crystal, symmetry, system, observed, functional, volume [Å^3/atom]
ordered MgGeAs0.5P1.5, C2, -, -, DFT (LDA), 22.1
ordered Cd0.75Zn0.25Se, R3m, -, -, Stillinger-Weber (force field), 26.3
Ba1 P2 Pd2, P4/mmm, -, -, LAK, 22.2
La4 Ni1 Pt3 Si4, C2, at 1.5 GPa, -, DFT-PBEsol, 20.9
Ir5 Ni1, P4/mmm, "(110) biaxial strain, ε = -1%", -, vdW-DF, 14.3
Al1 Cd1 In1 Se3 Te1, P1, uniaxial strain ε = +2.4% along [100], -, PET-OMat-S (machine-learned potential), 30.4
ordered Cd0.25Hg0.25Zn0.5Te, P-42m, -, -, Stillinger-Weber (force field), 31.0
Ca1 Ir1 Sn1, P4/nmm, at 1.5 GPa, -, r2SCAN+SOC, 22.6
Ga2 S5, C2/m, -, -, SevenNet-0+D3(BJ) (machine-learned potential), 20.7
Be2 Nb1, P6/mmm, -, -, DFT (LDA), 11.2
Al1 C1 Ga1 O1, Pmm2, -, -, hybrid DFT (HSE06), 11.6
In2AlNSb2, I-4m2, -, -, PET-OMAD-S (machine-learned potential), 25.2
Cl2 F1 K1, P4/mmm, -, -, PET-MAD-S 1.6+D3(BJ) (machine-learned potential), 23.9
B1 Se1, R-3m, "(0001) biaxial strain, ε = +1%", -, DFT (LDA), 15.9
ordered LaSn0.25Ge0.75, Cm, "(010) biaxial strain, ε = -1%", -, hybrid DFT (HSE06), 27.8
Zr3S2Se4, P-3m1, +2% biaxial strain in the (0001) plane, -, rVV10+SOC, 25.8
Ga2 Pd1 Pt1 Ti2, P-6m2, at 12 GPa, -, r2SCAN-L, 14.3
Se1 Ti1, P-6m2, -, Se1 Ti1 (P63/mmc): volume = 17.06 Å³/atom (diffraction), PET-OMat-S (machine-learned potential), 17.3
Ga1 In4 La6 Zn1, I4/mmm, -, -, SevenNet-l3i5 (machine-learned potential), 29.6
Hf2 Mn1 V3, R-3m, -, -, HISS, 15.3
ordered BiSbS1.5Te1.5, R-3m, -, -, HSE06+D3(BJ), 27.4
Mg3ZnO4, Pm-3m, at 15 GPa, -, DFT (LDA), 8.6
Ge2 Pb2 Si1, Cm, -, -, hybrid DFT (HSE06), 28.7
As1 B3 N2, I-4m2, at 2.5 GPa, -, GFN1-xTB (tight binding), 8.2
Bi1 Rb1 S1 Te1, R3m, -, -, MACE-MPA-0 (machine-learned potential), 34.5
ordered TiPtAuIn0.5Al0.5, P-4m2, -, -, MACE-MPA-0 (machine-learned potential), 16.8
CaSc2ZrO6, R3, at 2.5 GPa, -, DFT-PBEsol, 12.1
antifluorite Li2O, -, "(110) biaxial strain, ε = +1.6%", unstrained Li2O (Fm-3m): volume = 8.18 Å³/atom (diffraction), AM05, 8.4
ZrRhNiZn, F-43m, -, -, MACE-MPA-0 (machine-learned potential), 15.1
LaAlSi, P-6m2, -, -, MACE-MPA-0 (machine-learned potential), 22.9
As2 Au6 O6 S1 Se1, R3, -, -, DFT (r2SCAN), 19.0
Cd1 Hg5 Te6, P3m1, uniaxial strain ε = -0.8% along [0001], -, DFT-PBEsol, 34.3